PdAu5 (Cmmm), on the lattice of NiAu5; PBEsol (remark: without LO-TO splitting); highest phonon wavenumber at q = 0 (without LO–TO splitting): 186 cm⁻¹
CsTlSnF6 (P312); PBEsol (remark: doubtful); electron band mass: 2.08 m_0
Cd3HgSTe3 (No. 160); PBEsol; cell volume per atom: 31.8 Å^3/atom
AlRhTa (No. 74); r2SCAN; frequency of the lowest Γ-point optical mode (negative values denote imaginary frequencies): 51.81 cm⁻¹
MgRaSbH (No. 156); HSE06; computed band gap: 2.33 eV
HfYB4 (Pmmm); r2SCAN; mean density of states in a window of roughly ±0.2 eV centred on E_F: 0.185 states/eV per atom; Voigt–Reuss–Hill shear modulus: 199.2 GPa; Young's modulus (Voigt–Reuss–Hill average): 452.7 GPa; polycrystalline Poisson's ratio ν (Hill average): 0.136; polycrystalline longitudinal sound velocity: 7.758 km s⁻¹; transverse wave speed c_T in a polycrystalline solid: 5.035 km s⁻¹
TiTa2C2 (Immm); r2SCAN; density ρ: 11.33 g/cm3; nearest-neighbor distance averaged over all atoms: 2.155 angstrom; lattice parameter a: 3.131 angstrom; lattice constant b: 4.359 angstrom; c: 9.314 angstrom; average distance from the Ta site to its 4 nearest neighbors: 2.166 angstrom
VPbO2 (R-3m), -1% uniaxial strain along [11-20]; LDA; magnetization M: 0.45 μB per atom
Al9RuMo2 (No. 149); PBEsol; computed band gap: 0.00 eV
ZnTeO4 (No. 13), +1.2% biaxial strain in the (010) plane; r2SCAN; strain-induced change in total energy: 2.728 meV atom⁻¹; average of the two in-plane principal stresses (tension taken as positive): 3.241 GPa
Be4CdTe5 (No. 119); PBEsol; frequency of the lowest Γ-point optical mode (negative values denote imaginary frequencies): 39.68 cm⁻¹; ε_∞ (isotropic average): 7.881; static refractive index n(0) averaged over directions: 2.807
InGaSb2 (Pmc21); PBEsol; Voigt–Reuss–Hill shear modulus: 23.81 GPa; Young's modulus (Voigt–Reuss–Hill average): 61.00 GPa; polycrystalline Poisson's ratio ν (Hill average): 0.281; empirically predicted hardness H_V: 3.595 GPa; polycrystalline longitudinal sound velocity: 3.721 km s⁻¹; transverse wave speed c_T in a polycrystalline solid: 2.053 km s⁻¹
KClF2 (No. 12); r2SCAN; static ε_r: 5.7
AgBaI3 (No. 12); PET-OMat-S (machine-learned potential); Voigt–Reuss–Hill shear modulus: 6.57 GPa; Young's modulus (Voigt–Reuss–Hill average): 17.45 GPa; polycrystalline Poisson's ratio ν (Hill average): 0.328; polycrystalline longitudinal sound velocity: 2.298 km s⁻¹; transverse wave speed c_T in a polycrystalline solid: 1.163 km s⁻¹; θ_D from the mean sound velocity: 111.0 K
LiZr2Mg2 (No. 139); PET-OMat-S (machine-learned potential) (remark: doubtful: it relaxed to a cell whose proportions differ from the given one's by over 8%); formation energy from the elements: 0.16 eV atom⁻¹
LaMnAsO6 (P312); r2SCAN+rVV10; electron band mass: 1.21 m_0
HgGeF6 (No. 148); r2SCAN (remark: without LO-TO splitting); highest phonon wavenumber at q = 0 (without LO–TO splitting): 633 cm⁻¹
B6P2AsSb3 (No. 156); HISS; computed band gap: 0.91 eV
Zr2Cu4Si3Ge (Amm2); r2SCAN; computed band gap: 0.00 eV
In2S2BrI (No. 25); rVV10; frequency of the lowest Γ-point optical mode (negative values denote imaginary frequencies): 44.68 cm⁻¹
Ba2OBrI (No. 12); r2SCAN+D4; static ε_r: 6.9
Ag2V (No. 63); MACE-MPA-0 (machine-learned potential) (remark: not the ground state); formation energy from the elements: 0.37 eV atom⁻¹
ZnNiPtSc (No. 22); HISS; computed band gap: 0.00 eV
Cd5STe4 (R3m), on the lattice of Hg5STe4; HSE06; computed E_g (direct): 1.095 eV
ZrO2 (P42/nmc), +2% biaxial strain in the (100) plane; PBEsol; cell volume per atom: 11.4 Å^3/atom [measured: unstrained ZrO2 (P42/nmc): volume 11.13 Å³/atom (diffraction)]
AuSr2O2Br (No. 166); SevenNet-l3i5 (machine-learned potential); Voigt–Reuss–Hill shear modulus: 15.88 GPa; Young's modulus (Voigt–Reuss–Hill average): 42.87 GPa; elastic tensor component C11: 76.94 GPa; elastic tensor component C12: 41.32 GPa; elastic tensor component C13: 29.07 GPa; elastic tensor component C33: 76.58 GPa
Tl2ICl (No. 38), -1% biaxial strain in the (001) plane; r2SCAN+rVV10 (remark: without LO-TO splitting); highest phonon wavenumber at q = 0 (without LO–TO splitting): 99 cm⁻¹
Ga2B3P5 (No. 44); r2SCAN; electron band mass: 0.31 m_0
A-lanthanum(III) oxide; HSE06+BSE (remark: doubtful); exciton binding energy (lowest direct state): 0.490 eV; refractive index at 589 nm including excitonic effects: 2.205 [measured: refractive index 2]
InCuAu4 (No. 12), on the lattice of Au4AgIn; r2SCAN+SOC; mean density of states in a window of roughly ±0.2 eV centred on E_F: 0.318 states/eV per atom
PbSnSi2O8 (No. 35); DD-RSH-CAM; computed E_g (direct): 3.524 eV
Ga4NAs2Sb (No. 121), at 1.5 GPa; B1WC; computed E_g (direct): 1.337 eV